SevenNet-l3i5 (machine-learned potential) predicts that EuZn2PAs (P3m1) has a volume of 21.1 Å³/atom.
PET-OMat-S (machine-learned potential) gives CuPt-ordered Ga2PAs (R3m) a volume of 22.3 Å³/atom.
MACE-MPA-0 (machine-learned potential) gives BaSrHf2O6 (I-42m, tetragonal) a volume of 14.4 Å³/atom.
LDA+U gives MgZnAl4O8 (F-43m) a volume of 9.2 Å³/atom.
PET-MAD-S 1.6 (machine-learned potential) gives HfTiSi4 (C2/m, monoclinic) a volume of 15.2 Å³/atom.
PBEsol gives HfVO4 (Cmmm, orthorhombic) a volume of 11.0 Å³/atom.
PBEsol gives Sr2PdO3 (Immm) a volume of 14.8 Å³/atom. Experimentally, Sr2PdO3 (Immm) has a volume of 15.10 Å³/atom (diffraction).
SevenNet-0 (machine-learned potential) gives RbO3Cl (R3m, rhombohedral) a volume of 19.5 Å³/atom. Measurements on it find a volume of 17.51 Å³/atom (diffraction).
SCAN predicts that InGa2Al3PN5 (Cm, monoclinic) has a volume of 13.0 Å³/atom.
PET-OMat-S (machine-learned potential) predicts that IrPd2NiGe2 (P4/nmm, tetragonal) has a volume of 15.0 Å³/atom.
PBE predicts that W2Mo5 (C2/m, monoclinic) has a volume of 15.9 Å³/atom.
r²SCAN+D3(BJ) gives Y5In3O12 (P1, triclinic) a volume of 13.2 Å³/atom.
PET-OMAD-S (machine-learned potential) gives NbIrGe (Pnma, orthorhombic) a volume of 15.4 Å³/atom. Experiment gives it a volume of 15.52 Å³/atom (diffraction).
SevenNet-0 (machine-learned potential) predicts that YAuGe (P63mc) has a volume of 21.4 Å³/atom. Experimentally, it has a volume of 20.52 Å³/atom (diffraction).
PBE gives HfTiSi2 (Pmc21, orthorhombic) a volume of 16.1 Å³/atom.
rev-vdW-DF2 predicts that Pb2SnO3 (P21/m) has a volume of 19.7 Å³/atom.
PET-OMat-S (machine-learned potential) gives Zn4Hg5S3Te6 (P1, triclinic) a volume of 30.2 Å³/atom.
r²SCAN+D4 gives chalcopyrite AgGaS2 (I-42d, tetragonal) a volume of 21.2 Å³/atom. When AgGaS2 (I-42d) is measured, the volume is 21.15 Å³/atom (diffraction).
LDA predicts that NiAs-type PdSb has a volume of 19.8 Å³/atom. In experiments on it, the volume is 20.10 Å³/atom (diffraction).
PBE predicts that Ta6HgSn (Pm-3) has a volume of 18.8 Å³/atom.
PET-MAD-S 1.6 (machine-learned potential) gives arsenopyrite FeAsS a volume of 14.2 Å³/atom. In experiments on it, the volume is 14.62 Å³/atom (diffraction).
r²SCAN predicts that Mg3Zn2CdO6 (Pm, monoclinic) has a volume of 12.5 Å³/atom.
MACE-MPA-0 (machine-learned potential) predicts that PbSb2O6-type CaSb2O6 (P-31m) has a volume of 13.9 Å³/atom. In the lab, CaSb2O6 (P-31m) shows a volume of 13.27 Å³/atom (294 K, diffraction).
PBEsol gives AsPNb2O8 (Pc, monoclinic) a volume of 13.0 Å³/atom.